First-principles data

With HSE06, we obtain for GeSb2Se4 (space group R3m) (remark: doubtful: the step to a band edge, which was taken from another method's bands, may not hold here) a calculated band gap of 0.3 eV.

Calculations on Pb2SSe (110) (space group P4/mmm) (6.0 Å film) with r2SCAN yield a calculated band gap of 1.8 eV. When bulk PbS0.5Se0.5 (alloy, Fm-3m) is measured, the band gap is 0.33 eV (300 K).

With PBEsol, we obtain for alpha-cristobalite germanium dioxide (space group P41212) a calculated band gap of 3.2 eV. Experimentally, GeO2 (rutile, P42/mnm) has a band gap of 4.68 eV (10 K, optical absorption).

Calculations on a sheet of TiGePTe2 (space group R3m) (2 layers) with LDA yield a calculated band gap of 0.0 eV.

Calculations on In2SeS (100) (space group Pmn21) (8.1 Å film) with MS2 yield a calculated band gap of 1.2 eV.

With PBE0@PBE, we obtain for CdZnS2 (space group P-4m2) a calculated band gap of 3.1 eV.

With PBE+D3(BJ), we obtain for a sheet of Bi2Sb2SeTe5 (space group Pm) (2 layers) a calculated band gap of 0.4 eV.

Calculations on In5GaAl2P8 (space group Amm2) with PBE yield a calculated band gap of 1.0 eV.